Computed values

Q: What does r2SCAN+rVV10 give for C7H9N3O4 (P-1, no. 2)?
A: The electrons per atom (filled shells, N 2p) is 3.4 and the band centre from the valence band top (filled shells, N 2p) is -5.78 eV.

Q: What does r2SCAN+rVV10 give for ZnSnSbAs (Cc, no. 9)?
A: The elastic constant (C46) is -0.5 GPa.

Task: estimate the DFT (r2SCAN) result for LaSc3 (Imm2, no. 44).
Answer: volume 27.7 Å³/atom

Task: estimate the r2SCAN shifted to the HSE06 gap result for arsenopyrite-type rhodium diantimonide.
Answer: calculated onset above band gap 0.53 eV, onset of direct absorption at 10 per μm 0.95 eV, direct absorption at 589 nm 43 per μm and efficiency of an ideal solar cell 0.5 μm thick by direct absorption 0.2 %

Q: What does r2SCAN+rVV10 give for La2ZnSe4 (P21/m)?
A: The electrons per atom (filled shells, La 5d) is 1.7, the electrons per atom (filled shells, La 4f) is 0.2, the band centre from the valence band top (filled shells, La 4f) is -1.78 eV, the electrons per atom (filled shells, Zn 3d) is 10, the band centre from the valence band top (filled shells, Zn 3d) is -7.02 eV and the electrons per atom (filled shells, Se 4p) is 4.7.

Q: What does DFT (r2SCAN) give for BaSr10Ca6 (P-31m, no. 162)?
A: The states at the Fermi level is 0.87 per eV per atom.

Q: What does DFT (r2SCAN) give for LaNi2PN (Cmcm, no. 63)?
A: The states at the Fermi level per eV per atom of its element (La 5d) is 0.17, the states at the Fermi level per eV per atom of its element (La 4f) is 0.11, the states at the Fermi level per eV per atom of its element (Ni 3d) is 0.84, the states at the Fermi level per eV per atom of its element (P 3p) is 0.45 and the states at the Fermi level per eV per atom of its element (N 2p) is 0.53.

Task: estimate the DFT (r2SCAN) result for ordered LaGa0.5Al1.5 (Pmm2, no. 25).
Answer: colour CIELAB (L*) 74, colour CIELAB (a*) 0.00, colour CIELAB (b*) -3 and colour CIELAB (C*) 3

Q: What does r2SCAN+rVV10 give for La6Bi2As3Te (C2/m, no. 12)?
A: The mean Bader charge (La) is 1.61 e, the mean Bader charge (Bi) is -1.53 e, the mean Bader charge (As) is -1.75 e and the mean Bader charge (Te) is -1.33 e.

Task: estimate the r2SCAN+rVV10 result for Hg2MnTa2Se6 (C2/m, no. 12).
Answer: states at the Fermi level per eV per atom of its element (Hg 5d) 0.001, states at the Fermi level per eV per atom of its element (Mn 3d) 0.068, states at the Fermi level per eV per atom of its element (Ta 5d) 0.17 and states at the Fermi level per eV per atom of its element (Se 4p) 0.033

Q: What does r2SCAN+rVV10 shifted to the HSE06 gap give for HgReO4 (P21/c)?
A: The refractive index at 589 nm (at 19° from a) is 2.18, the refractive index at 589 nm (along b) is 2.26 and the refractive index at 589 nm (at 37° from c) is 2.32.

Q: What does r2SCAN+rVV10 give for CsRb2AlBi2 (Ibam)?
A: The quadrupole coupling size (Rb) is 17.3 MHz, the highest NQR line (Rb) is 9.17 MHz, the field gradient Vzz (Al) is 0.159 ×10²¹ V/m², the field gradient's asymmetry (Al) is 0.20, the quadrupole coupling size (Al) is 0.565 MHz and the highest NQR line (Al) is 0.168 MHz.

Q: What does r2SCAN+U+rVV10 give for NH4FeBr3 (P1)?
A: The bulk over shear modulus is 2.71, the longitudinal sound speed is 2.78 km/s, the transverse sound speed is 1.38 km/s, the mean sound speed is 1.55 km/s, the Debye temperature is 182 K and the minimum lattice thermal conductivity is 0.48 W/(m K).

Task: estimate the DFT (r2SCAN) result for La2Rh4Ga3Sn (P-4m2).
Answer: volume 19.6 Å³/atom

Q: What does r2SCAN+rVV10 give for Rb3TbY2Te6 (C2/m, no. 12)?
A: The formation energy is -1.66 eV/atom.

Task: estimate the DFT (r2SCAN) result for Ir3AuZn4 (I4/mmm, no. 139).
Answer: width of hyperbolic range 0.00 eV and mean interband ε2 from 800 to 2500 nm 29

Task: estimate the DFT (r2SCAN) result for La2RhIrGa (P4/nmm, no. 129).
Answer: nearest neighbours (Rh–Ga) 2.50 Å and nearest neighbours (La–Ir) 2.69 Å

Task: estimate the DFT (r2SCAN) result for La2Cu3AuGe4 (P-4m2, no. 115).
Answer: mean interband ε2 from 800 to 2500 nm 33

Task: estimate the DFT (r2SCAN) result for Hf4AuSb (C2/m, no. 12).
Answer: permittivity at 633 nm (ε1) 4.2 and permittivity at 633 nm (ε2) 21

Q: What does DFT (r2SCAN) give for SrMgAu5 (I-4m2, no. 119)?
A: The mean Bader charge (Sr) is 1.46 e, the mean Bader charge (Mg) is 1.62 e and the mean Bader charge (Au) is -0.62 e.

Q: What does DFT (r2SCAN) give for YNi2Al2 (I4/mmm)?
A: The unscreened plasma energy of free electrons is 5.92 eV, the least unscreened plasma energy over polarisations is 4.60 eV, the lowest plasmon is 15.11 eV, the plasmonic quality −ε1/ε2 at 633 nm is 0.56, the sunlight absorbed by an opaque piece is 33 % and the daylight through a 10 nm film is 33 %.

Experiment gives Bi2AlSe2BrCl4 (P-1) a volume of 28.38 Å³/atom (293 K, diffraction).
Task: estimate the r2SCAN+rVV10 result for Bi2AlSe2BrCl4 (P-1, no. 2).
Answer: volume 27.7 Å³/atom

Task: estimate the DFT (r2SCAN) result for TiRh6Ga (P4/mmm, no. 123).
Answer: wavelength (dip in reflectance) 500 nm and reflectance (dip in reflectance) 64 %

Q: What does DFT (r2SCAN) give for Sc4NiZn3 (P4/mmm, no. 123)?
A: The colour CIELAB (L*) is 71, the colour CIELAB (a*) is 2, the colour CIELAB (b*) is 0.00 and the colour CIELAB (C*) is 2.

Task: estimate the DFT (r2SCAN) result for Sr2SnIrO6 (P21/c).
Answer: volume 12.8 Å³/atom

Q: What does r2SCAN+rVV10 give for Tl3Re2OCl10 (I4/mmm)?
A: The quadrupole coupling size (O) is 2.28 MHz and the highest NQR line (O) is 0.680 MHz.

Q: What does r2SCAN+rVV10 give for As5Te7I (Cm)?
A: The distance to the next valence band is 0.30 eV.

Task: estimate the DFT (r2SCAN) result for Ba2RhGa2 (C2/m, no. 12).
Answer: volume 28.8 Å³/atom

Q: What does r2SCAN with spin–orbit coupling give for YNbO2(SeO3)2 (Cmce, no. 64)?
A: The valence spin splitting is 0.00 meV, the valence spin splitting coefficient α is 0.00 eV Å, the conduction spin splitting is 0.00 meV and the conduction spin splitting coefficient α is 0.00 eV Å.

Task: estimate the DFT (r2SCAN) result for Sr3Ir2Ga9 (Immm).
Answer: interband ε2 (0.5 eV) 46, interband ε2 (0.75 eV) 35, interband ε2 (1 eV) 31, interband ε2 (1.25 eV) 30, interband ε2 (1.5 eV) 28 and interband ε2 (2 eV) 20

Q: What does DFT (r2SCAN) give for LaHfP2 (R-3m, no. 166)?
A: The nearest neighbours (Hf–P) is 2.67 Å and the nearest neighbours (La–P) is 2.95 Å.

Task: estimate the r2SCAN+U result for MgVF4 (Cmmm, no. 65).
Answer: bulk modulus 106 GPa